Computed values

Task: estimate the PBEsol result for WRu2Al in Fm-3m, cubic.
Answer: elastic stiffness constant C44 126.6 GPa, free-carrier plasma energy averaged over all directions 4.062 eV, direction-averaged resistivity scaling figure of merit (ρ0λ) 9.003 10⁻¹⁶ Ω m² and νH 0.403

Task: estimate the PBEsol result for half-Heusler lithium zinc phosphide (remark: doubtful).
Answer: lattice thermal conductivity at room temperature, averaged over x, y and z 9.633 W/(m·K) and isotropic average of the lattice thermal conductivity tensor at room temperature in the absence of isotopic disorder 9.840 W/(m·K)

Task: estimate the rev-vdW-DF2 result for carbon (C) in R-3m, rhombohedral ((0001) in-plane biaxial strain of -1.5%).
Answer: calculated bandgap energy 0.00 eV
In experiments on unstrained C (diamond), the band gap is 5.5 eV (indirect, CVD diamond, EELS).

Q: What does PBEsol give for galena (lead monosulfide) (geometry optimized from Pmmn) (remark: doubtful)?
A: The lattice thermal conductivity at room temperature, averaged over x, y and z is 1.980 W/(m·K) and the isotropic average of the lattice thermal conductivity tensor at room temperature in the absence of isotopic disorder is 1.982 W/(m·K).
As measured, it has a thermal conductivity of 3 W/(m K) (300 K, less the electrons' part, quoted experimental lattice conductivity).

Q: What does PBEsol give for rock-salt lithium fluoride?
A: The calculated bandgap energy is 9.09 eV.
When it is measured, the band gap is 13.7 eV (rock salt, mostly low-temperature values).

Task: estimate the HSE06@PBE result for zinc monoxide (ZnO) in F-43m, cubic ((111) in-plane biaxial strain of -3%).
Answer: calculated bandgap energy 2.46 eV
In experiments on unstrained ZnO (zinc blende, F-43m), the band gap is 3.27 eV.

Task: estimate the r2SCAN result for rock-salt scandium monosulphide in Fm-3m, cubic (pressure: 2 GPa).
Answer: λep 0.922 and electronic MFP λe (T = 300 K) 2.710 nm
Measurements on ScS (rocksalt, Fm-3m) at ambient pressure find an electron–phonon coupling constant of 0.61 (ceramic, by McMillan's formula, specific heat with McMillan formula).

Task: estimate the PBE result for ordered ZnSe0.5Te0.5 in P-4m2, tetragonal ((001) in-plane biaxial strain of -1.2%).
Answer: V/N 26.1 Å3/atom